1. orthorhombic Li3C20Cl in Cmmm: r2SCAN cell volume per atom 11.6 A^3/atom
2. Na3MgBiSe in Cc: r2SCAN+rVV10 cell volume per atom 27.7 A^3/atom
3. orthorhombic NaCuPt2O6 in Cmmm: r2SCAN+U cell volume per atom 11.3 A^3/atom
4. rhombohedral ThTeS in R3m: HSE06+D3 cell volume per atom 30.1 A^3/atom
5. cubic ferrous disulfide: r2SCAN cell volume per atom 13.2 A^3/atom; vs measured: volume 13.24 Å³/atom (diffraction)
6. tetragonal CuHgZnGaTe4 in I-4: r2SCAN cell volume per atom 29.5 A^3/atom
7. Hf4Ta8BiSb2As in Pmm2: r2SCAN cell volume per atom 19.6 A^3/atom
8. rhombohedral La3BiO2Se in R3m: r2SCAN+rVV10 cell volume per atom 24.9 A^3/atom
9. W4SiTe8 in F-43m: r2SCAN+rVV10 cell volume per atom 24.6 A^3/atom
10. hexagonal Co3Ge2Sb in P6/mmm: r2SCAN cell volume per atom 14.3 A^3/atom
11. rhombohedral CsKAs in R-3m: r2SCAN+rVV10 cell volume per atom 37.2 A^3/atom
12. NaTaTeO6 in Imma: r2SCAN cell volume per atom 15.0 A^3/atom
13. Cs4Hf3O7(O2) in P-1: r2SCAN cell volume per atom 19.8 A^3/atom
14. As2SeS2 in P21/c: r2SCAN+rVV10 cell volume per atom 24.1 A^3/atom
15. rhombohedral PbNb2O6 in R3m: r2SCAN cell volume per atom 13.8 A^3/atom; vs measured: volume 13.62 Å³/atom (diffraction)
16. monoclinic PtPHSe in Pc: r2SCAN cell volume per atom 18.3 A^3/atom